cubic PbBaO3
functional: WC
atomic volume: 15.6 A^3/atom
experimental value: PbBaO3 (C2/m): volume = 15.47 Å³/atom (diffraction)